First-principles data

ilmenite TiMgO₃ by r2SCAN+D3 -> electronic permittivity 4.38
orthorhombic VAgRb₂S₄ in Fddd, r2SCAN+rVV10 optimized structure by PBE0 -> computed band gap 3.09 eV
413 MAX phase Ti₄AlN₃ by revPBE+D3 -> lattice constant a 2.943 Å, lattice constant c 23.076 Å [observed: a = 2.98, c = 23.37 Å (MAX phase)]
cubic In₂CdS₄ by r2SCAN+D4 -> volume 23.0 Å³ per atom [observed: volume 22.48 Å³/atom (diffraction)]
rock-salt EuTe in Fm3̄m by AM05 -> isotropic shear modulus 25.7 GPa, isotropic Young's modulus 62.5 GPa, isotropic Poisson's ratio 0.218, elastic constant C11 103 GPa, elastic constant C12 3.7 GPa, elastic constant C13 3.7 GPa [observed: C11 93.6 GPa (single crystal, 77.6 K, ultrasonic velocities), C12 6.7 GPa (single crystal, 77.6 K, ultrasonic velocities)]
monoclinic Sn₄Ni₃ in C2/m by PBE0 -> lattice constant a 12.165 Å, lattice constant b 4.004 Å, lattice constant c 5.216 Å, cell angle β 105.05 degrees [observed: a = 12.214, b = 4.06, c = 5.219 Å (diffraction, on the paper's own axes)]
monoclinic In₃CuK₂Se₆ in C2/c, r2SCAN+rVV10 optimized structure by DD-RSH-CAM with spin-orbit coupling -> computed least direct gap 2.51 eV
orthorhombic Ag₂NbS₈P₂ in Pnma by revPBE -> formation energy -0.34 eV per atom
spinel-type K₂HgC₄N₄ by RPBE -> isotropic shear modulus 3.46 GPa, isotropic Young's modulus 9.51 GPa, isotropic Poisson's ratio 0.375, elastic constant C11 18.0 GPa, elastic constant C12 10.1 GPa, elastic constant C13 10.1 GPa
AlTa₄C₃ MAX phase by SCAN -> lattice constant a 3.072 Å, lattice constant c 24.538 Å [observed: a = 3.09, c = 23.7 Å (β)]
orthorhombic PbFeO₄B in Pnma by revPBE+D3 (remark: D3 may have made this false; in its own antiferromagnetic order) -> net magnetic moment 0.00 μB per atom
fluorite CdF2 in Fm-3m by r2SCAN+rVV10 -> elastic constant C33 196 GPa, elastic constant C44 25.4 GPa, elastic constant C66 25.4 GPa [observed: C44 22 GPa (fluorite, single crystal, 295 K)]
B4C in Cm by PBE+D3 -> static dielectric constant 8.2 [observed: B4C (rhombohedral, R-3m): static permittivity 10]
orthorhombic Nb₃KO₈ in Cmcm by r²SCAN (remark: the highest polar mode's) -> TO phonon at Γ 995 cm⁻¹
orthoferrite FeSmO₃ in Pnma, geometry: r2SCAN+U by LC-ωPBE (remark: 4f levels left out) -> computed least direct gap 8.88 eV [observed: optical gap 2.06 eV]
body-centered cubic V by r2SCAN+D4 -> net magnetic moment 0.00 μB per atom